When trigonal BiInZnNi (P3m1, no. 156) (biaxially strained by +1% in the (0001) plane) is calculated with PET-MAD-S 1.6 (machine-learned potential), the volume is 21 Å³/atom.
When orthorhombic PdFeMn (Fmm2, no. 42) is calculated with GGA-PBE, the volume is 13 Å³/atom.
When hexagonal Cu3S2Se (P-6m2, no. 187) (biaxially strained by -3% in the (0001) plane) is calculated with SevenNet-l3i5 (machine-learned potential), the volume is 17 Å³/atom.
We ran MEAM (force field) on monoclinic CoFe5Mn (Cm, no. 8) (biaxially strained by +1% in the (100) plane) and found that its volume is 12 Å³/atom.
When Pt8GeSi3 (Imm2) (at 4 GPa) is calculated with r2SCAN meta-GGA, the volume is 15 Å³/atom.
We ran PET-OMat-S (machine-learned potential) on cubic NiMnS2 (Fd-3m, no. 227) and found that its volume is 14 Å³/atom.
We ran Stillinger-Weber (force field) on orthorhombic HgCdSeTe (Pmm2, no. 25) and found that its volume is 31 Å³/atom.
When ZrTaAl2 (P3m1) is calculated with GGA-PBE, the volume is 19 Å³/atom.
When h-scandium mononitride (P63/mmc, no. 194) (uniaxial strain ∥ [0001]: -3%) is calculated with revPBE+D3(BJ)-ATM, the volume is 13 Å³/atom. When unstrained ScN (Fm-3m) is measured, the volume is 11.39 Å³/atom (diffraction).
When trigonal In4Cu3Ag2Ni3 (P3m1, no. 156) is calculated with MACE-MPA-0 (machine-learned potential), the volume is 16 Å³/atom.
When Ga6InAlN8 (P-42m) (+1% biaxial strain in the (001) plane) is calculated with GFN1-xTB (tight binding), the volume is 13 Å³/atom.
When FeCo2Ni (P4/mmm) is calculated with GGA-PBEsol, the volume is 11 Å³/atom.